Calculated properties

Compound & Space group & Case & Method & Result & observed \\
\hline
Co$_3$PtZr$_2$Ge$_4$ & P$\bar{4}$m2, tetragonal & - & MS0 & calculated E$_g$ 0.00 eV & - \\
NiO$_2$ & - & 2D form, two layers, parallel, O over Ni & r²SCAN+D3(BJ) & bilayer E$_{bind}$ per unit area 0.316 J/m^2 & - \\
FeRu$_2$Sc$_3$ & P4/mmm, tetragonal & - & MACE-MPA-0 (machine-learned potential) & shear modulus (VRH average) 51.38 GPa; E$_{Hill}$ 134.4 GPa; C11 221.8 GPa; C12 65.82 GPa; C13 68.64 GPa; C33 200.8 GPa & - \\
GaIr$_3$Y$_2$ & R$\bar{3}$m, rhombohedral & - & MACE-MPA-0 (machine-learned potential) & cell volume per atom 18.2 Å³ per atom & - \\
A15 IrMo$_3$ & - & - & HSE06 & calculated E$_g$ 0.00 eV & band gap 0 eV (a metal, no gap) \\
W$_4$TiHfN$_2$ & P2$_1$/m, monoclinic & 2 + 2 superlattice & HSE06 & cell volume per atom 13.3 Å³ per atom & - \\
PtSrSi$_2$Ge & I4mm, tetragonal & - & PET-OMAD-S (machine-learned potential) & ΔH$_f$ -0.72 eV per atom & - \\
NiCoMn$_2$Si$_2$ & Pmc2$_1$, orthorhombic & 1 + 1 superlattice & PBEsol & cell volume per atom 11.4 Å³ per atom & - \\